Simulation summary

compound & space group & case & method & result & measured \\
\hline
ErAG (erbium aluminium garnet) & - & - & GGA-PBE & volume 11 Å³/atom & volume 10.78 Å³/atom (293 K, diffraction) \\
YAG (Y3Al5O12) & Ia-3d & - & HSE & calculated band gap E$_{g}$ 6.3 eV & optical gap 6.2 eV (garnet, approximate, ultraviolet absorption) \\
half-Heusler titanium nickel stannide & F$\bar{4}$3m, No. 216 & - & BLYP & heat of formation -0.5 eV/atom & - \\
full-Heusler Co$_{2}$FeGa & - & - & AM05 & total magnetic moment per atom 1.2 Bohr magnetons per atom & saturation moment per atom 1.292 μB \\
chalcopyrite CuGaS2 & I-42d & - & PBE+D3 & heat of formation -0.6 eV/atom & - \\
rocksalt caesium fluoride & Fm$\bar{3}$m, No. 225 & - & BEEF-vdW & bulk modulus B$_{0}$ 18 GPa & bulk modulus 23.5 GPa (NaCl structure, 298 K, adiabatic) \\
neodymium hexaboride (NdB$_{6}$) & Pm$\bar{3}$m, No. 221 & - & LAK & volume 10 Å³/atom & volume 10.05 Å³/atom (diffraction) \\
KH3Se2O6 & Pbcn & on the r2SCAN+rVV10 structure & HSE & calculated E$_{g}$ (direct) 6.08 eV & optical gap 4.9 eV (single crystal, 298 K, approximate value, optical absorption edge) \\